Calculated properties

DFT (r2SCAN) predicts that ZnRu2V [P4/mmm, tetragonal] has a lattice constant a of 2.988 Å, a lattice constant c of 5.956 Å, a density of 9.941 g/cm³, a mean distance to the nearest neighbour of 2.572 Å, a shortest distance from Ru to its first shell of neighbours of 2.559 Å and a longest distance from Ru to its first shell of neighbours of 3.070 Å. SCAN+rVV10 gives SrO2 [C2/c, monoclinic] (at 10 GPa) a volume of 12.6 Å³ per atom. As measured, SrO2 (I4/mmm) at ambient pressure has a volume of 13.76 Å³/atom (diffraction).